First-principles data

compound  space group  experiment  theory  atomic volume [Å³ per atom]
hydroxylborite (Mg3(BO3)(OH)3)  -  volume 8.27 Å³/atom (diffraction)  r²SCAN  8.5
RbGdHgSe3  No. 63  -  r²SCAN  30.6
Pd3InGa2  No. 191  -  r²SCAN  18.1
Sc2AlB2  No. 65  -  r²SCAN  13.5
LuYO2F2  No. 160  -  r²SCAN  12.7
HfNb6Mo2  No. 12  -  r²SCAN  17.8
MgZn2-type ScRu2  -  -  r2SCAN+rVV10  16.0
TaCoGe  Pnma  -  r²SCAN  13.8
stannite Cu2BeSnSe4  -  -  r2SCAN+rVV10  21.2
CuAl2-type Mo2B  -  volume 12.15 Å³/atom (diffraction)  r²SCAN  12.1
Sr3RhSn3  C2/m  -  r2SCAN+rVV10  29.9
Sr2Au3Ge5  No. 72  -  r²SCAN  21.6
Pd2PbBi  No. 36  -  r²SCAN  21.2
Be2Sn2As3P  C2  -  r2SCANh  21.5
weberite-type Ba2U2O7  -  -  r²SCAN  17.3
VRu3  No. 194  -  r²SCAN  13.4
Ca3Ga2O6  No. 139  -  HSE  12.2
CaIrSi3  No. 107  -  r²SCAN  17.3
NbZn15Sn16As24N8  P1  -  r²SCAN  21.9
half-Heusler TiFeSb  -  -  r²SCAN  18.0
HfGeO4  I41/a  volume 10.34 Å³/atom (diffraction)  PBE0  10.3
Ti8W2Ir  C2/m  -  r²SCAN  16.2
CsAu3Si2  No. 59  -  r²SCAN  23.7
orthorhombic SmVO3  -  SmVO3 (Pm-3m): volume 11.77 Å³/atom (diffraction)  r2SCAN+U  11.6